DFT results

YTh3 [No. 12]
functional: r2SCAN
elongation of the equilibrium crystal shape: 1
flatness of the equilibrium crystal shape: 1.01
mean specific surface energy of the Wulff polyhedron: 1.07 J/m²
formation energy of a 5 nm nanoparticle: 0.325 eV/atom
equilibrium crystal shape (ECS) sphericity Ψ: 0.92

Ta5Pt [No. 12]
functional: r2SCAN
density: 17.44 g/cm3
signed distance to the hull of all other phases (positive above): 41 meV/atom
crystal binding energy relative to isolated atoms: 7.88 eV/atom
DOS(E_F): 0.61 per eV per atom

ZrMn2 [R-3m]
functional: r2SCAN
E_f: -0.14 eV/atom
measured: ZrMn2 (P63/mmc): formation enthalpy -66.6 kJ/mol (high-temperature drop calorimetry)

Ho2In [No. 194]
functional: r2SCAN
remark: 4f moments left out; the magnetic order is undecided
magnetic moment: 0.25 μ_B/atom

YWB4 [No. 55]
functional: r2SCAN
density: 8.25 g/cm3
signed distance to the hull of all other phases (positive above): -44 meV/atom
crystal binding energy relative to isolated atoms: 6.78 eV/atom

MgCoAl4 [No. 51]
functional: r2SCAN
minimum swap energy ΔE_swap over pairs of unlike atoms: 1.09 eV

zircon-type scandium orthophosphate, interstitial Fe atom
functional: the study of a defect (r2SCAN, against HSE06's band edges)
formation energy of the defect with the Fermi level at mid-gap, under growth conditions that favour it: 3.39 eV
interstitial E_f at E_F = E_g/2 (elemental chemical potential): 3.39 eV

BiSbSe3 [Pnma], (100) surface
functional: r2SCAN+rVV10
IP: 5.46 eV

RhSbAs [No. 14]
functional: r2SCAN
density: 8.40 g/cm3
signed distance to the hull of all other phases (positive above): -25 meV/atom
crystal binding energy relative to isolated atoms: 4.16 eV/atom
measured: density 8.55 g/cm³ (arsenopyrite, 298 K)

Dy2Pt3Si5 [No. 72]
functional: r2SCAN
mean atomic volume: 16.9 Å^3/atom

Sr2TaO3N [No. 71]
functional: r2SCAN
bulk modulus B: 148 GPa

TiGeSb [No. 129], (113)-oriented surface
functional: r2SCAN
work function Φ: 4.59 eV

K2MgGeTe4 [No. 121]
functional: r2SCAN+rVV10
bulk modulus B: 22 GPa

SrCaAl4O8 [No. 44]
functional: HSE06
calculated minimum vertical gap between the valence and conduction bands: 6.34 eV

Hf7N [No. 148]
functional: r2SCAN
bulk modulus B: 127 GPa

Y3Ni [Pnma]
functional: r2SCAN
largest site-resolved magnetic moment: 0.08 μ_B
μ_0M_s: 0.08 T
absolute DOS spin polarization at E_F: 5 %
ferromagnetic stabilization energy relative to the lowest competing magnetic order: 7 meV per magnetic atom